First-principles data

When AgFeF4 (Pmna, No. 53) is calculated with r2SCAN+U shifted to the HSE06 gap, the refractive index n (λ → ∞) is 1.68, the ion-clamped dielectric constant is 2.82, the refractive index n (λ = 589 nm) is 1.72, the zero-frequency electronic birefringence Δn(0) is 0.100, the birefringence value (Δn) at λ = 589 nm is 0.130 and the Abbe number (νd) is 18. We ran r2SCAN shifted to the HSE06 gap on Pr2Cu2O5 (Pbam, No. 55) and found that its refractive index n (λ → ∞) is 2.39, its ion-clamped dielectric constant is 5.71, its refractive index n (λ = 589 nm) is 2.55, its zero-frequency electronic birefringence Δn(0) is 0.291, its birefringence value (Δn) at λ = 589 nm is 0.400 and its Abbe number (νd) is 9.9. We ran r2SCAN shifted to the HSE06 gap on Ta3O6N (Cm) and found that its refractive index n (λ → ∞) is 2.19, its ion-clamped dielectric constant is 4.80, its refractive index n (λ = 589 nm) is 2.27, its zero-frequency electronic birefringence Δn(0) is 0.028, its birefringence value (Δn) at λ = 589 nm is 0.031 and its Abbe number (νd) is 21. When CsGdO2 (P63/mmc, No. 194) is calculated with r2SCAN shifted to the HSE06 gap, the refractive index n (λ → ∞) is 1.95, the ion-clamped dielectric constant is 3.79, the refractive index n (λ = 589 nm) is 1.99, the zero-frequency electronic birefringence Δn(0) is 0.054, the birefringence value (Δn) at λ = 589 nm is 0.055 and the Abbe number (νd) is 35. We ran r2SCAN+rVV10 shifted to the HSE06 gap on C6H2Br2N2O (P212121, No. 19) and found that its refractive index n (λ → ∞) is 1.96, its ion-clamped dielectric constant is 3.86, its refractive index n (λ = 589 nm) is 2.11, its zero-frequency electronic birefringence Δn(0) is 0.361, its birefringence value (Δn) at λ = 589 nm is 0.508 and its Abbe number (νd) is 5.1. We ran r2SCAN shifted to the HSE06 gap on Cu2ZrSe2S (C2/m, No. 12) and found that its refractive index n (λ → ∞) is 3.06, its ion-clamped dielectric constant is 9.35, its refractive index n (λ = 589 nm) is 3.62, its zero-frequency electronic birefringence Δn(0) is 0.149, its birefringence value (Δn) at λ = 589 nm is 0.556 and its direct absorption edge (α = 1 μm⁻¹) is 1.49 eV. When C6H8CaO7 (C2/m, No. 12) is calculated with r2SCAN+rVV10 shifted to the HSE06 gap, the refractive index n (λ → ∞) is 1.80, the ion-clamped dielectric constant is 3.22, the refractive index n (λ = 589 nm) is 1.90, the zero-frequency electronic birefringence Δn(0) is 0.532, the birefringence value (Δn) at λ = 589 nm is 0.688 and the direct absorption edge (α = 1 μm⁻¹) is 3.18 eV. When BaP6N12H4 (Fmm2, No. 42) is calculated with r2SCAN shifted to the HSE06 gap, the refractive index n (λ → ∞) is 1.88, the ion-clamped dielectric constant is 3.53, the refractive index n (λ = 589 nm) is 1.91, the zero-frequency electronic birefringence Δn(0) is 0.010, the birefringence value (Δn) at λ = 589 nm is 0.013 and the Abbe number (νd) is 49. We ran r2SCAN+U shifted to the HSE06 gap on Fe(SeO3)2 (P21/c, No. 14) and found that its refractive index n (λ → ∞) is 2.51, its ion-clamped dielectric constant is 6.31, its refractive index n (λ = 589 nm) is 2.30, its zero-frequency electronic birefringence Δn(0) is 0.287, its birefringence value (Δn) at λ = 589 nm is 1.129 and its direct absorption edge (α = 1 μm⁻¹) is 1.38 eV. We ran r2SCAN+rVV10 shifted to the HSE06 gap on BaIn2SnBr6 (R3, No. 146) and found that its refractive index n (λ → ∞) is 2.18, its ion-clamped dielectric constant is 4.76, its refractive index n (λ = 589 nm) is 2.32, its zero-frequency electronic birefringence Δn(0) is 0.013, its birefringence value (Δn) at λ = 589 nm is 0.046 and its Abbe number (νd) is 11. When teepleite (Na2[B(OH)4]Cl) is calculated with r2SCAN shifted to the HSE06 gap, the refractive index n (λ → ∞) is 1.52, the ion-clamped dielectric constant is 2.31, the refractive index n (λ = 589 nm) is 1.53, the zero-frequency electronic birefringence Δn(0) is 0.006, the birefringence value (Δn) at λ = 589 nm is 0.006 and the Abbe number (νd) is 71. In the lab, it shows a refractive index of 1.503 (at 589 nm, along c). We ran r2SCAN+U shifted to the HSE06 gap on SrLaMnSnO6 (P1) and found that its refractive index n (λ → ∞) is 2.10, its ion-clamped dielectric constant is 4.39, its refractive index n (λ = 589 nm) is 2.19, its zero-frequency electronic birefringence Δn(0) is 0.070, its birefringence value (Δn) at λ = 589 nm is 0.061 and its direct absorption edge (α = 1 μm⁻¹) is 2.69 eV. When MgPuCl6 (C2/m) is calculated with r2SCAN+rVV10 shifted to the HSE06 gap, the refractive index n (λ → ∞) is 1.86, the ion-clamped dielectric constant is 3.45, the refractive index n (λ = 589 nm) is 1.92, the zero-frequency electronic birefringence Δn(0) is 0.102, the birefringence value (Δn) at λ = 589 nm is 0.143 and the direct absorption edge (α = 1 μm⁻¹) is 2.71 eV. When Rb2AuTaS4 (Fddd, No. 70) is calculated with r2SCAN+rVV10 shifted to the HSE06 gap, the refractive index n (λ → ∞) is 2.22, the ion-clamped dielectric constant is 4.94, the refractive index n (λ = 589 nm) is 2.37, the zero-frequency electronic birefringence Δn(0) is 0.151, the birefringence value (Δn) at λ = 589 nm is 0.161 and the Abbe number (νd) is 9.4. We ran r2SCAN+U shifted to the HSE06 gap on CaMn2F6 (P42/mnm, No. 136) and found that its refractive index n (λ → ∞) is 1.47, its ion-clamped dielectric constant is 2.15, its refractive index n (λ = 589 nm) is 1.48, its zero-frequency electronic birefringence Δn(0) is 0.023, its birefringence value (Δn) at λ = 589 nm is 0.024 and its Abbe number (νd) is 76. We ran r2SCAN+rVV10 shifted to the HSE06 gap on Zn2(TeO3)Cl2 (Pccn, No. 56) and found that its refractive index n (λ → ∞) is 1.85, its ion-clamped dielectric constant is 3.40, its refractive index n (λ = 589 nm) is 1.88, its zero-frequency electronic birefringence Δn(0) is 0.023, its birefringence value (Δn) at λ = 589 nm is 0.026 and its Abbe number (νd) is 31. We ran r2SCAN+U shifted to the HSE06 gap on Na2Mn(CO3)(PO4) (P21/m, No. 11) and found that its refractive index n (λ → ∞) is 1.70, its ion-clamped dielectric constant is 2.89, its refractive index n (λ = 589 nm) is 1.80, its zero-frequency electronic birefringence Δn(0) is 0.211, its birefringence value (Δn) at λ = 589 nm is 0.303 and its direct absorption edge (α = 1 μm⁻¹) is 2.68 eV. When Cs2BiInBr6 (P21/c, No. 14) is calculated with r2SCAN+rVV10 shifted to the HSE06 gap, the refractive index n (λ → ∞) is 2.28, the ion-clamped dielectric constant is 5.18, the refractive index n (λ = 589 nm) is 2.72, the zero-frequency electronic birefringence Δn(0) is 0.127, the birefringence value (Δn) at λ = 589 nm is 0.308 and the direct absorption edge (α = 1 μm⁻¹) is 1.56 eV. We ran r2SCAN+rVV10 shifted to the HSE06 gap on PbTm2Se4 (Pnma, No. 62) and found that its refractive index n (λ → ∞) is 2.82, its ion-clamped dielectric constant is 7.96, its refractive index n (λ = 589 nm) is 3.10, its zero-frequency electronic birefringence Δn(0) is 0.021, its birefringence value (Δn) at λ = 589 nm is 0.012 and its direct absorption edge (α = 1 μm⁻¹) is 3.05 eV. We ran r2SCAN+rVV10 shifted to the HSE06 gap on RbKPuBr6 (P-31c, No. 163) and found that its refractive index n (λ → ∞) is 1.75, its ion-clamped dielectric constant is 3.08, its refractive index n (λ = 589 nm) is 1.84, its zero-frequency electronic birefringence Δn(0) is 0.039, its birefringence value (Δn) at λ = 589 nm is 0.068 and its direct absorption edge (α = 1 μm⁻¹) is 2.53 eV. When K3CaCd2F9 (P-3m1) is calculated with r2SCAN shifted to the HSE06 gap, the refractive index n (λ → ∞) is 1.44, the ion-clamped dielectric constant is 2.07, the refractive index n (λ = 589 nm) is 1.45, the zero-frequency electronic birefringence Δn(0) is 0.000, the birefringence value (Δn) at λ = 589 nm is 0.000 and the Abbe number (νd) is 81. When KTl2InF6 (I4/m) is calculated with r2SCAN shifted to the HSE06 gap, the refractive index n (λ → ∞) is 1.67, the ion-clamped dielectric constant is 2.80, the refractive index n (λ = 589 nm) is 1.70, the zero-frequency electronic birefringence Δn(0) is 0.004, the birefringence value (Δn) at λ = 589 nm is 0.001 and the Abbe number (νd) is 35. When K2LiSbS4 (I-42m, No. 121) is calculated with r2SCAN+rVV10 shifted to the HSE06 gap, the refractive index n (λ → ∞) is 2.12, the ion-clamped dielectric constant is 4.48, the refractive index n (λ = 589 nm) is 2.21, the zero-frequency electronic birefringence Δn(0) is 0.117, the birefringence value (Δn) at λ = 589 nm is 0.141 and the Abbe number (νd) is 15. When C3H11NO7P2Zn (P-1, No. 2) is calculated with r2SCAN+rVV10 shifted to the HSE06 gap, the refractive index n (λ → ∞) is 1.60, the ion-clamped dielectric constant is 2.55, the refractive index n (λ = 589 nm) is 1.61, the zero-frequency electronic birefringence Δn(0) is 0.034, the birefringence value (Δn) at λ = 589 nm is 0.035 and the Abbe number (νd) is 74. When Zr3Pd3Sb4 (I-43d) is calculated with r2SCAN shifted to the HSE06 gap, the refractive index n (λ → ∞) is 5.20, the ion-clamped dielectric constant is 27.0, the refractive index n (λ = 589 nm) is 4.28, the direct absorption edge (α = 1 μm⁻¹) is 1.15 eV, the calculated blueshift of the absorption onset from the bandgap is 0.32 eV and the direct absorption edge (α = 10 μm⁻¹) is 1.27 eV. We ran r2SCAN shifted to the HSE06 gap on BaRhV2O8 (P-3, No. 147) and found that its refractive index n (λ → ∞) is 2.33, its ion-clamped dielectric constant is 5.44, its refractive index n (λ = 589 nm) is 2.32, its zero-frequency electronic birefringence Δn(0) is 0.075, its birefringence value (Δn) at λ = 589 nm is 0.300 and its direct absorption edge (α = 1 μm⁻¹) is 1.56 eV. We ran r2SCAN+rVV10 shifted to the HSE06 gap on Ge3SCl4 (Cc, No. 9) and found that its refractive index n (λ → ∞) is 2.20, its ion-clamped dielectric constant is 4.85, its refractive index n (λ = 589 nm) is 2.32, its zero-frequency electronic birefringence Δn(0) is 0.188, its birefringence value (Δn) at λ = 589 nm is 0.243 and its Abbe number (νd) is 14. When RbSmCdCl6 (P-31c, No. 163) is calculated with r2SCAN+rVV10 shifted to the HSE06 gap, the refractive index n (λ → ∞) is 1.68, the ion-clamped dielectric constant is 2.81, the refractive index n (λ = 589 nm) is 1.70, the zero-frequency electronic birefringence Δn(0) is 0.016, the birefringence value (Δn) at λ = 589 nm is 0.018 and the Abbe number (νd) is 39. We ran r2SCAN shifted to the HSE06 gap on Ca3OSe2 (C2/c, No. 15) and found that its refractive index n (λ → ∞) is 2.14, its ion-clamped dielectric constant is 4.57, its refractive index n (λ = 589 nm) is 2.23, its zero-frequency electronic birefringence Δn(0) is 0.037, its birefringence value (Δn) at λ = 589 nm is 0.048 and its Abbe number (νd) is 17. We ran r2SCAN+U shifted to the HSE06 gap on Ca2BiMnO6 (P21/m, No. 11) and found that its refractive index n (λ → ∞) is 2.30, its ion-clamped dielectric constant is 5.30, its refractive index n (λ = 589 nm) is 2.68, its zero-frequency electronic birefringence Δn(0) is 0.175, its birefringence value (Δn) at λ = 589 nm is 0.646 and its direct absorption edge (α = 1 μm⁻¹) is 1.99 eV. When Ga3AsSe3 (Cm) is calculated with r2SCAN+rVV10 shifted to the HSE06 gap, the refractive index n (λ → ∞) is 2.78, the ion-clamped dielectric constant is 7.72, the refractive index n (λ = 589 nm) is 3.09, the zero-frequency electronic birefringence Δn(0) is 0.042, the birefringence value (Δn) at λ = 589 nm is 0.071 and the direct absorption edge (α = 1 μm⁻¹) is 2.00 eV. When SmPoCl (P4/nmm, No. 129) is calculated with r2SCAN+rVV10 shifted to the HSE06 gap, the refractive index n (λ → ∞) is 3.11, the ion-clamped dielectric constant is 9.66, the refractive index n (λ = 589 nm) is 3.68, the zero-frequency electronic birefringence Δn(0) is 0.290, the birefringence value (Δn) at λ = 589 nm is 0.569 and the direct absorption edge (α = 1 μm⁻¹) is 1.06 eV.